Within r²SCAN+rVV10, the aluminum vanadium telluride Al₂VTe₄ (space group R3̄m, #166) is found to have a maximum local moment m_max of 2.53 μB, a magnetization of 0.00 T and a FM stabilisation energy against the most favourable competing order of -12 meV per magnetic atom.
ScCoGa (space group Pnma) was studied in DFT-r2SCAN, where its maximum local moment m_max equals 1.21 μB, its magnetization equals 0.00 T, its magnitude of the spin polarisation of the Fermi-level density of states equals 0.00 % and its FM stabilisation energy against the most favourable competing order equals -54 meV per magnetic atom.
CuAs₂O₆ (space group C2/m, #12) was studied in DFT-r2SCAN, where its maximum local moment m_max equals 0.73 μB, its magnetization equals 0.00 T and its FM stabilisation energy against the most favourable competing order equals -13 meV per magnetic atom.
the titanium fluoride Ti₇F₂₇ (space group P1, #1) was studied in r²SCAN+U+rVV10 (remark: the magnetic order is undecided), where its maximum local moment m_max equals 0.60 μB.
intermetallic Gd₅Pb₃ (space group P6₃/mcm, #193) was studied in DFT-r2SCAN, where its maximum local moment m_max equals 7.41 μB, its magnetization equals 1.81 T, its magnitude of the spin polarisation of the Fermi-level density of states equals 80 % and its FM stabilisation energy against the most favourable competing order equals 33 meV per magnetic atom.
Within DFT-HSE06, the manganese titanium oxide MnTi₃O₈ (space group C2/m, #12) (remark: the magnetic order is undecided) is found to have a maximum local moment m_max of 2.63 μB, a magnetization of 0.24 T and a FM stabilisation energy against the most favourable competing order of 0.0 meV per magnetic atom.
Ni₁₆Si₇PoO₃₂ (space group R3m, #160) was studied in r²SCAN+U (remark: the magnetic order is undecided), where its maximum local moment m_max equals 1.69 μB, its magnetization equals 0.26 T and its FM stabilisation energy against the most favourable competing order equals -4 meV per magnetic atom.
Within DFT-r2SCAN, PmCo2Si2 (space group I4/mmm) (remark: 4f moments left out) is found to have a maximum local moment m_max of 0.68 μB, a magnetization of 0.00 T, a magnitude of the spin polarisation of the Fermi-level density of states of 0.00 % and a FM stabilisation energy against the most favourable competing order of -12 meV per magnetic atom.
the lanthanum neodymium germanide La₃Nd₂Ge₃ (space group P6₃/mcm, #193) was studied in DFT-r2SCAN (remark: 4f moments left out), where its maximum local moment m_max equals 0.25 μB, its magnetization equals 0.13 T, its magnitude of the spin polarisation of the Fermi-level density of states equals 36 % and its FM stabilisation energy against the most favourable competing order equals 8 meV per magnetic atom.
Within r²SCAN+U, Cr₈PaTiSn₇As₇O₄₈ (space group C2, #5) (remark: the magnetic order is undecided) is found to have a maximum local moment m_max of 2.43 μB, a magnetization of 0.00 T and a FM stabilisation energy against the most favourable competing order of -1 meV per magnetic atom.
the barium rhodium silicide BaRhSi (space group P4/nmm, #129) was studied in DFT-r2SCAN (remark: the magnetic order is undecided), where its maximum local moment m_max equals 0.05 μB, its magnetization equals 0.05 T and its magnitude of the spin polarisation of the Fermi-level density of states equals 49 %.
Within DFT-r2SCAN, TiTa₆V₁₂WS₃₈ (space group P3̄, #147) is found to have a maximum local moment m_max of 1.42 μB, a magnetization of 0.19 T and a magnitude of the spin polarisation of the Fermi-level density of states of 100 %.
Within DFT-r2SCAN, the copper molybdenum oxide CuMoO₄ (space group Cmcm, #63) is found to have a maximum local moment m_max of 0.67 μB, a magnetization of 0.00 T and a FM stabilisation energy against the most favourable competing order of -23 meV per magnetic atom.
Ba₆PbCo₂W₃O₁₈ (space group P3̄m1, #164) was studied in DFT-r2SCAN, where its maximum local moment m_max equals 2.61 μB, its magnetization equals 0.00 T and its FM stabilisation energy against the most favourable competing order equals -6 meV per magnetic atom.
Cs₃B₂C₆ (space group R3̄m, #166) was studied in r²SCAN+rVV10 (remark: the magnetic order is undecided), where its maximum local moment m_max equals 0.03 μB, its magnetization equals 0.02 T and its magnitude of the spin polarisation of the Fermi-level density of states equals 12 %.
Within r²SCAN+U, NiSb₂O₄ (space group P4₂/mbc, #135) is found to have a maximum local moment m_max of 1.70 μB, a magnetization of 0.00 T and a FM stabilisation energy against the most favourable competing order of -6 meV per magnetic atom.
Within DFT-r2SCAN, ScCo4B4 (space group P2/c) (remark: the magnetic order is undecided) is found to have a maximum local moment m_max of 0.39 μB, a magnetization of 0.00 T, a magnitude of the spin polarisation of the Fermi-level density of states of 0.00 % and a FM stabilisation energy against the most favourable competing order of -3 meV per magnetic atom.
Within r²SCAN+rVV10, monoclinic Gd2O3 (space group C2/m) (remark: the magnetic order is undecided) is found to have a maximum local moment m_max of 6.85 μB, a magnetization of 0.00 T and a FM stabilisation energy against the most favourable competing order of -4 meV per magnetic atom.
Within DFT-r2SCAN, Y₃SiC (space group Cmcm, #63) is found to have a maximum local moment m_max of 0.14 μB, a magnetization of 0.13 T and a magnitude of the spin polarisation of the Fermi-level density of states of 57 %.
intermetallic MnPd₂ (space group Pnma, #62) was studied in DFT-r2SCAN, where its maximum local moment m_max equals 4.16 μB, its magnetization equals 0.00 T, its magnitude of the spin polarisation of the Fermi-level density of states equals 0.00 % and its FM stabilisation energy against the most favourable competing order equals -88 meV per magnetic atom. Experiment gives MnPd2 (Pnma) an ordered moment of 4 μB (orthorhombic, powder, for Mn, sample with 32 at% Mn, neutron diffraction).
the titanium ruthenium antimonide Ti₁₆Ru₁₅Sb (space group R3m, #160) was studied in DFT-r2SCAN, where its maximum local moment m_max equals 1.18 μB, its magnetization equals 0.00 T, its magnitude of the spin polarisation of the Fermi-level density of states equals 0.00 % and its FM stabilisation energy against the most favourable competing order equals -10 meV per magnetic atom.
Within r²SCAN+U, the copper iron oxide CuFeO₃ (space group Pnma, #62) is found to have a maximum local moment m_max of 3.68 μB, a magnetization of 0.00 T and a FM stabilisation energy against the most favourable competing order of -233 meV per magnetic atom.
Within DFT-r2SCAN, the cerium molybdenum oxide Ce₂Mo₃O₁₂ (space group C2/c, #15) (remark: the magnetic order is undecided) is found to have a maximum local moment m_max of 0.94 μB, a magnetization of 0.09 T and a FM stabilisation energy against the most favourable competing order of 0.0 meV per magnetic atom.
the potassium cobalt thorium nitride KCo₂ThN₂ (space group P4₂/mcm, #132) was studied in DFT-r2SCAN (remark: the magnetic order is undecided), where its maximum local moment m_max equals 1.56 μB, its magnetization equals 0.36 T, its magnitude of the spin polarisation of the Fermi-level density of states equals 85 % and its FM stabilisation energy against the most favourable competing order equals 2 meV per magnetic atom.
Within r²SCAN+rVV10, Ti3Ta3Ru8Sn2 (space group Pm-3m) (remark: the magnetic order is undecided) is found to have a maximum local moment m_max of 0.12 μB, a magnetization of 0.03 T, a magnitude of the spin polarisation of the Fermi-level density of states of 18 % and a FM stabilisation energy against the most favourable competing order of 0.0 meV per magnetic atom.
Within DFT-r2SCAN, SiB6 (space group R-3m) is found to have a maximum local moment m_max of 0.09 μB, a magnetization of 0.10 T and a magnitude of the spin polarisation of the Fermi-level density of states of 18 %.
Within DFT-r2SCAN, intermetallic Mn₄Al₃ (space group C2/m, #12) is found to have a maximum local moment m_max of 3.48 μB, a magnetization of 0.00 T, a magnitude of the spin polarisation of the Fermi-level density of states of 0.00 % and a FM stabilisation energy against the most favourable competing order of -87 meV per magnetic atom.
the scandium titanium carbide Sc₃Ti₆C₈ (space group P3̄1m, #162) was studied in DFT-r2SCAN (remark: the magnetic order is undecided), where its maximum local moment m_max equals 0.10 μB, its magnetization equals 0.05 T and its magnitude of the spin polarisation of the Fermi-level density of states equals 0.00 %.
Ti2SiSeS (space group P4/nmm) was studied in DFT-r2SCAN, where its maximum local moment m_max equals 0.51 μB, its magnetization equals 0.00 T, its magnitude of the spin polarisation of the Fermi-level density of states equals 0.00 % and its FM stabilisation energy against the most favourable competing order equals -13 meV per magnetic atom.
intermetallic Gd₃Ir (space group Pnma, #62) was studied in DFT-r2SCAN, where its maximum local moment m_max equals 7.20 μB, its magnetization equals 2.39 T, its magnitude of the spin polarisation of the Fermi-level density of states equals 24 % and its FM stabilisation energy against the most favourable competing order equals 6 meV per magnetic atom.
Within r²SCAN+rVV10, the barium tin oxide Ba₆SnO₂ (space group C2/m, #12) (remark: the magnetic order is undecided) is found to have a maximum local moment m_max of 0.04 μB, a magnetization of 0.05 T and a magnitude of the spin polarisation of the Fermi-level density of states of 1 %.
L12 Fe₃Pt was studied in DFT-r2SCAN, where its maximum local moment m_max equals 3.11 μB, its magnetization equals 2.08 T, its magnitude of the spin polarisation of the Fermi-level density of states equals 77 % and its FM stabilisation energy against the most favourable competing order equals 118 meV per magnetic atom. Experimentally, Fe3Pt (Pm-3m) has an ordered moment of 2.7 μB (for Fe) and a saturation moment per atom of 2.2 μB (Cu3Au (L1_2) type, ordered, extrapolated to 0 K, magnetization).